{"formula": "cubic neodymium platinum oxide Nd2Pt2O7", "sg": "Fd-3m, cubic", "xc": "HSE", "remark": "4f levels left out", "theoretical minimum vertical gap between the valence and conduction bands [eV]": 3.16}
{"formula": "antiperovskite BiCa3N", "sg": "Pm-3m, cubic", "xc": "HSE", "theoretical minimum vertical gap between the valence and conduction bands [eV]": 1.05}
{"formula": "scheelite-type MoBaO4", "xc": "HSE", "theoretical minimum vertical gap between the valence and conduction bands [eV]": 5.73, "theoretical E_gap with SO coupling [eV]": 5.72, "crystal density [g/cm^3]": 4.88, "energy relative to the most stable decomposition products [meV/atom]": -145, "experiment": "optical gap = 4.3 eV (scheelite, powder, solid-state synthesis at 900 C, crystallite size 154 nm, UV-Vis absorption), band gap = 4.43 eV (Urbach fit of absorption edge), density = 4.975 g/cm³ (scheelite)"}
{"formula": "monoclinic titanium tungsten oxide TiW2O8", "sg": "C2/c, monoclinic", "xc": "HSE", "theoretical minimum vertical gap between the valence and conduction bands [eV]": 4.01, "theoretical E_gap with SO coupling [eV]": 3.87}
{"formula": "hexagonal erbium indium oxide ErInO3", "sg": "P63cm, hexagonal", "xc": "r2SCANh", "remark": "4f levels left out", "theoretical minimum vertical gap between the valence and conduction bands [eV]": 3.59, "theoretical E_gap with SO coupling [eV]": 3.35}
{"formula": "monoclinic cadmium zinc selenide Cd2ZnSe3", "sg": "Cc, monoclinic", "xc": "HSE", "theoretical minimum vertical gap between the valence and conduction bands [eV]": 1.75, "experiment": "Cd2ZnSe3 (alloy, P63mc): band gap = 1.99 eV (295 K, photoluminescence)"}
{"formula": "monoclinic strontium aluminum oxide SrAl2O4", "sg": "P21, monoclinic", "xc": "HSE", "theoretical minimum vertical gap between the valence and conduction bands [eV]": 6.09, "theoretical E_gap with SO coupling [eV]": 6.02, "experiment": "band gap = 6.5 eV"}
{"formula": "monoclinic N3SO2F", "sg": "Cc, monoclinic", "xc": "r2SCAN+rVV10", "theoretical minimum vertical gap between the valence and conduction bands [eV]": 4.95}
{"formula": "α-Bi2O3", "sg": "P21/c", "xc": "HSE", "theoretical minimum vertical gap between the valence and conduction bands [eV]": 3.69, "theoretical E_gap with SO coupling [eV]": 3.27, "crystal density [g/cm^3]": 9.08, "energy relative to the most stable decomposition products [meV/atom]": 7, "experiment": "band gap = 2.8 eV (α, monoclinic), density = 9.33 g/cm³ (296.45 K); Bi2O3 (β, tetragonal, P-421c): band gap = 2.58 eV"}
{"formula": "monoclinic cadmium iodide Cd3I2", "sg": "C2/m, monoclinic", "xc": "HSE", "theoretical minimum vertical gap between the valence and conduction bands [eV]": 1.49}
{"formula": "orthorhombic intermetallic LiSrBi", "sg": "Pnma, orthorhombic", "xc": "HSE", "theoretical minimum vertical gap between the valence and conduction bands [eV]": 1.07}
{"formula": "RhSbTe", "sg": "P213", "xc": "HSE", "theoretical minimum vertical gap between the valence and conduction bands [eV]": 1.00}
{"formula": "tetragonal AgAcOS", "sg": "P4/nmm, tetragonal", "xc": "HSE", "theoretical minimum vertical gap between the valence and conduction bands [eV]": 2.19, "theoretical E_gap with SO coupling [eV]": 2.12}
{"formula": "Rb2Zn3SiAs4", "sg": "C222", "xc": "HSE", "theoretical minimum vertical gap between the valence and conduction bands [eV]": 0.91}
{"formula": "zinc-blende ZnTe", "xc": "HSE", "theoretical minimum vertical gap between the valence and conduction bands [eV]": 2.15, "theoretical E_gap with SO coupling [eV]": 1.85, "crystal density [g/cm^3]": 5.52, "energy relative to the most stable decomposition products [meV/atom]": -417, "experiment": "band gap = 2.26 eV (bulk), density = 5.64 g/cm³ (300 K)"}
{"formula": "chalcopyrite AlAgTe2", "xc": "HSE", "theoretical minimum vertical gap between the valence and conduction bands [eV]": 2.09, "crystal density [g/cm^3]": 5.26, "energy relative to the most stable decomposition products [meV/atom]": -68, "experiment": "band gap = 2.27 eV"}